Simulation summary

At the PBEsol level, Rb₂PdP₂ (Cmcm, #63) shows an E_form of -0.52 eV per atom.
At the HSEsol level, VMoIrRh (Pmmm, #47) shows a theoretical bandgap of 0.00 eV.
According to PET-OMat-S (machine-learned potential), CaPt5Bi6 (R32) has an E_form of -0.14 eV per atom.
According to PET-MAD-S 1.6 (machine-learned potential), NaPbSeI (R3m, #160) has a polycrystalline shear modulus in the Voigt-Reuss-Hill approximation of 14.13 GPa, an E_VRH of 35.84 GPa, a single-crystal elastic constant C11 of 46.13 GPa, a single-crystal elastic constant C12 of 16.06 GPa, a single-crystal elastic constant C13 of 17.32 GPa and a single-crystal elastic constant C33 of 39.21 GPa.
According to SevenNet-0 (machine-learned potential), AgTeF6 (Fm-3m) has a lowest q = 0 optical phonon frequency ν_opt (minus sign if imaginary) of 39.18 cm^-1.
According to LDA, In₂BP₃ (Imm2, #44) has a volume per atom of 19.6 Å^3/atom.
At the PET-OMAD-S (machine-learned potential) level, MoZnSb (I4mm, #107) shows a lowest q = 0 optical phonon frequency ν_opt (minus sign if imaginary) of 155.0 cm^-1.
At the HSE06 level, Sc2AlF9 (P-3m1) shows a theoretical bandgap of 9.01 eV.
According to PBEsol, Ni₃InAl₂ (P4/mmm, #123) has a product of resistivity and electron mean free path in the ab plane of 7.796 10⁻¹⁶ Ω m², a ρ0 × λ (∥ c) of 14.87 10⁻¹⁶ Ω m², a Poisson's ratio (Voigt–Reuss–Hill average) of 0.309, a longitudinal sound speed in the polycrystalline material of 5.783 km s⁻¹, a polycrystalline transverse sound velocity of 3.042 km s⁻¹ and a Debye temperature derived from elastic moduli of 433.0 K.
According to MACE-MPA-0 (machine-learned potential), Cu2TaNbO6 (C2/m) has a volume per atom of 14.6 Å^3/atom.
According to SevenNet-l3i5 (machine-learned potential), ordered RhCd₀.₅Zn₁.₅ (Cmmm, #65) (remark: doubtful: it relaxed to a cell whose proportions differ from the given one's by over 8%) has a bulk modulus B0 of 129 GPa.
At the r2SCAN level, AlPOTe₃ (P1, #1) (remark: doubtful) shows a direction-averaged optical dielectric constant of 7.359 and an orientationally averaged refractive index in the long-wavelength limit of 2.713.
According to HSE06, ordered Hf₀.₅Zr₀.₅PtSe₂Te₂ (C2/m, #12) has a theoretical bandgap of 0.00 eV.
At the r²SCAN+D3(BJ) level, HfRuI₆ (P3̄1m, #162) shows a theoretical bandgap of 1.46 eV.
According to WC, In₂AlAs₂Sb (I4̄m2, #119) (pressurized to 3 GPa) has a theoretical minimum direct band gap of 0.172 eV.
At the vdW-DF-cx level, ecandrewsite (ZnTiO₃) shows a theoretical bandgap of 3.13 eV. Experimentally, it has a band gap of 3.1 eV.
According to HSE12+SOC, NiCuAl₂ (P3m1, #156) has a volume per atom of 13.4 Å^3/atom.
At the r2SCAN level, HfRhNiZn (I4̄m2, #119) shows a resistivity ρ at 300 K of 12.0 μΩ cm.
At the PBEsol level, V₃Ta₂NbC₆ (P4mm, #99) (remark: without LO-TO splitting) shows a highest Γ-point phonon frequency of 748 cm^-1.
According to GW (G0W0@HSE06), HgTl₂PbCl₄ (C2/m, #12) (-1% (100) biaxial strain) has a theoretical minimum direct band gap of 4.012 eV.
According to rVV10, BiSBr (P21/m) (-0.8% biaxial strain in the (100) plane) (remark: without LO-TO splitting) has a highest Γ-point phonon frequency of 249 cm^-1. Measurements on BiSBr (Pnma) find a highest zone-centre phonon of 287 cm⁻¹ (at room temperature, by Raman spectroscopy, on crystals).
According to HSE06, TiW₂Sn (Ama2, #40) has a theoretical bandgap of 0.00 eV.
At the HSE06 level, SrMgAgSn₂ (F222, #22) shows a N(E) within ~0.4 eV of EF of 0.200 states/eV per atom.
According to r2SCAN, ordered Hg₀.₆Zn₀.₄S₀.₈Te₀.₂ (R3m, #160) (remark: without LO-TO splitting) has a highest Γ-point phonon frequency of 327 cm^-1.
At the N12 level, La₂Ag₃Si (Pmm2, #25) shows a N(E) within ~0.2 eV of EF of 0.684 states/eV per atom.
According to MEAM (force field), L10 CoPt (P4/mmm) (+2% uniaxial strain along [001], other dimensions held) has a lowest q = 0 optical phonon frequency ν_opt (minus sign if imaginary) of 167.5 cm^-1.
At the LDA level, SnC (Cm, #8) shows a N(E) within ~0.4 eV of EF of 0.174 states/eV per atom.
At the HSE06+BSE level, BaZrO₃ (I4/mcm, #140) shows a BSE refractive index at 589 nm of 2.239.
According to PBEsol, CaPdCuZn (R3m, #160) has a Debye temperature derived from elastic moduli of 266.6 K.
At the mBEEF level, Mg₃HfZr₂Ni₆ (Immm, #71) shows a volume per atom of 14.7 Å^3/atom.
According to PET-OMAD-S (machine-learned potential), Co₂AlSi₂ (P3̄m1, #164) has a bulk modulus B0 of 179 GPa.
At the HSE06 level, CsTl₂TaO₄ (Cm, #8) (remark: without LO-TO splitting) shows a highest Γ-point phonon frequency of 863 cm^-1.